crystal & space group & case & theory & remark & result & experimental value \\
\hline
orthorhombic ordered CdSe$_{0.5}$S$_{0.5}$ & Pmn2$_1$ & +1% isotropic strain within the (001) plane & DFT-PBE & without LO-TO splitting & top optical phonon 260 cm-1 & - \\
orthorhombic Zn$_7$SSe$_6$ & Imm2 & - & PET-OMAD-S (machine-learned potential) & - & volume 21.9 Å³/atom & - \\
orthorhombic AgCu$_3$O$_2$ & Cmce & -2% isotropic strain within the (001) plane & DFT (LDA) & doubtful & mean in-plane stress, positive in tension -0.974 GPa & - \\
monoclinic Cr$_5$Te$_8$ & C2/m & +1% isotropic strain within the (001) plane & DFT-PBE & - & calculated band gap 0.00 eV & - \\
PtCoNi2Si4 & Pm & -1.6% uniaxial strain along [010] & GFN1-xTB (tight binding) & doubtful: it relaxed to a cell whose proportions differ from the given one's by over 8% & energy relative to the unstrained cell 0.804 meV/atom; uniaxial stress, positive in tension -1.280 GPa & - \\
monoclinic HfCo$_2$GeSi$_4$ & Pm & - & DFT (r2SCAN) & - & density of states within about 0.2 eV of the Fermi level 0.412 states/eV per atom & - \\
monoclinic Ta$_3$VO$_8$ & P2/m & - & DFT-PBE & - & shortest distance from Ta to its first shell of neighbours 1.910 Å; longest distance from Ta to its first shell of neighbours 2.135 Å & - \\
corundum-type In$_2$O$_3$ & - & +1.5% isotropic strain within the (0001) plane & CHGNet 0.3.0 (machine-learned potential) & - & volume 13.4 Å³/atom & unstrained In2O3 (R-3c): volume = 12.61 Å³/atom (diffraction) \\
trigonal VNb$_2$CN$_2$ & P3m1 & - & DFT-PBEsol & - & density of states within about 0.2 eV of the Fermi level 0.485 states/eV per atom; Drude plasma energy (mean over directions) 3.511 eV; Drude plasma energy (in the basal plane) 4.044 eV; Drude plasma energy (along c) 2.066 eV; resistivity times mean free path, ρλ (mean over directions) 13.52 10⁻¹⁶ Ω m²; resistivity times mean free path, ρλ (in the basal plane) 10.53 10⁻¹⁶ Ω m² & - \\
monoclinic RuCo$_2$NiSi$_8$ & C2/m & - & SevenNet-0 (machine-learned potential) & - & lowest optical phonon at the zone centre (negative if imaginary) -38.23 cm⁻¹ & - \\
tetragonal Fe$_3$Co$_3$Zn$_2$C$_2$ & P4mm & - & PET-OMat-S (machine-learned potential) & - & energy of formation -0.03 eV/atom & - \\
cubic GaP & F-43m & lattice fixed to that of InP & PET-OMat-S (machine-learned potential) & - & bulk modulus 18 GPa & unstrained GaP (zincblende, F-43m): bulk modulus = 87.4 GPa (EXAFS) \\